AM05 run on Ta4Mo3 [P6/mmm] (remark: without LO-TO splitting) finished: maximum zone-center phonon frequency (no LO-TO splitting) = 337 cm-1
r2SCAN run on TiCu3 [P4/mmm] finished: heat of formation = -0.02 eV per atom
rev-vdW-DF2 run on ordered GaP0.8Sb0.2 [R3m] finished: calculated band gap = 0.00 eV
SOGGA run on HgBe4STe4 [R3m] (remark: doubtful: the gap is so narrow that the bands may be inverted) finished: direction-averaged hole mass mh (harmonic mean) = 0.286 m₀
r2SCAN run on BeGaAlSe4 [I-4], -1.6% biaxial strain in the (001) plane finished: volume per atom = 22.1 Å^3/atom
PBEsol run on Sc4Ga7Si [Cm] finished: heat of formation = -0.48 eV per atom
r2SCAN run on Tl3BiTe4 [I4/mmm] (remark: without LO-TO splitting) finished: maximum zone-center phonon frequency (no LO-TO splitting) = 98 cm-1
HSE06 run on MgRuIrAl [F-43m] finished: calculated band gap = 0.00 eV
DD-r²SCANH run on Ga5AlP2As4 [R3], +1.2% uniaxial strain along [1-100] finished: calculated band gap = 1.66 eV
PBEsol run on LaLuTa2O8 [C2] finished: volume per atom = 12.6 Å^3/atom
PBEsol run on In3Al3Sb2As4 [P3m1], at 2 GPa finished: volume per atom = 26.6 Å^3/atom
HSE06 run on TaNb3C2N2 [P-6m2] finished: density of states within about 0.2 eV of the Fermi energy = 0.342 states/eV per atom
SevenNet-0 (machine-learned potential) run on Co5Ni [P4/mmm] finished: heat of formation = 0.01 eV per atom
N12-SX run on CsVOBr4 [C2] finished: calculated band gap = 1.89 eV
PBEsol run on B3P2Sb [Imm2], at 4 GPa finished: volume per atom = 13.0 Å^3/atom
vdW-DF-cx run on Ba4SbTe2Cl [I4/mmm] finished: calculated band gap = 0.89 eV
HSE06 run on W2Sn2SSe7 [P3m1] finished: calculated band gap = 0.00 eV
CHGNet 0.3.0 (machine-learned potential) run on Y2In2GaN5 [R-3m], -1.5% biaxial strain in the (10-10) plane finished: softest optical mode frequency at q = 0 (negative if unstable) = -161.5 cm-1
mBEEF run on Zr2Co [I4/mcm] finished: density of states within about 0.2 eV of the Fermi energy = 1.044 states/eV per atom
PBEsol run on In2Ga3P4Sb [R3m], -0.8% biaxial strain in the (0001) plane finished: softest optical mode frequency at q = 0 (negative if unstable) = 36.75 cm-1
HSEsol run on TlLiCu2Br4 [I222] (remark: without LO-TO splitting) finished: maximum zone-center phonon frequency (no LO-TO splitting) = 311 cm-1
r2SCAN run on RuNiZnGa [F-43m] finished: softest optical mode frequency at q = 0 (negative if unstable) = 195.8 cm-1, electron-phonon coupling constant λ = 0.113, electronic mean free path ℓ at 300 K = 22.84 nm
LDA run on half-Heusler TiIrAs [F-43m], at 4 GPa finished: volume per atom = 16.3 Å^3/atom
r²SCAN+D3(BJ) run on SrBiAsO6 [P312], +1.2% biaxial strain in the (0001) plane finished: volume per atom = 14.2 Å^3/atom
PBEsol run on YScCu2Ge2 [P3m1] finished: bulk modulus B0 = 106 GPa
QSGW run on rock-salt AlN, -2% biaxial strain in the (110) plane finished: calculated lowest direct bandgap = 8.900 eV [expt.: AlN (F-43m): smallest direct gap = 5.93 eV (film, spectroscopic ellipsometry)]
PET-MAD-S 1.6 (machine-learned potential) run on Ti3IrRhIn3 [P-6] (remark: without LO-TO splitting) finished: maximum zone-center phonon frequency (no LO-TO splitting) = 277 cm-1
rev-vdW-DF2 run on CdMg2S2Se [R3m], at 2 GPa (remark: doubtful: the cell isn't fully relaxed) finished: volume per atom = 24.6 Å^3/atom
optB88-vdW run on CaB2GeO6 [R-3] (remark: without LO-TO splitting) finished: maximum zone-center phonon frequency (no LO-TO splitting) = 1198 cm-1
LDA run on InGaAlAs3 [Cc] finished: volume per atom = 23.9 Å^3/atom
r2SCAN run on Zr3Mo [Immm] finished: softest optical mode frequency at q = 0 (negative if unstable) = -49.51 cm-1
HSE06 run on chalcopyrite CuGaTe2, +1% uniaxial strain along [100] finished: calculated band gap = 1.30 eV [expt.: unstrained CuGaTe2 (chalcopyrite, I-42d): band gap = 1.2 eV (300 K)]